Computed values

formula; space group; functional; result; experimental value
orthorhombic BaCsCl3; Pnma; r²SCAN; electronic dielectric permittivity εel (r2SCAN meta-GGA) 2.65; -
tetragonal cadmium sulfate; I-4; r²SCAN; mean atomic volume 14.6 Å³ per atom; CdSO4 (Pmn21): volume = 12.12 Å³/atom (diffraction)
hexagonal NbTiC2; P63/mmc; r²SCAN; net magnetic moment μ 0.00 μB per atom; -
tetragonal strontium bromide; I41/amd; HSE06; computed direct gap Eg^dir 6.07 eV; -
Be4CrO5; P42/mmc; PBE+U; mass density 3.53 g/cm³; -
tetragonal PtFe2; I4/mmm; r²SCAN; net magnetic moment μ 2.14 μB per atom; -
Ta4Co7Si6; Im-3m; PBE; formation enthalpy -0.54 eV per atom; -
monoclinic Cr2SeBr3; Cc; r²SCAN+rVV10; "mass density 4.75 g/cm³; crystal binding energy relative to isolated atoms 3.38 eV per atom"; -
hexagonal MnVSb; P-62m; r²SCAN; "largest atomic magnetic moment 3.80 μB; spontaneous magnetization 0.20 T; magnitude of the spin polarisation of the Fermi-level density of states 94 %; FM stabilisation energy against the most favourable competing order -182 meV per magnetic atom"; -
monoclinic Mn3Na2O6; C2/m; r²SCAN+U; mean atomic volume 11.1 Å³ per atom; -
orthorhombic CrRb3S4; Cmc21; r²SCAN; formation enthalpy -1.12 eV per atom; -
trigonal phosphorus oxynitride; P32; r²SCAN; formation enthalpy -1.26 eV per atom; PON (alloy, I-42d): formation enthalpy = -371.7 kJ/mol (298 K, high-temperature solution calorimetry in sodium molybdate melt)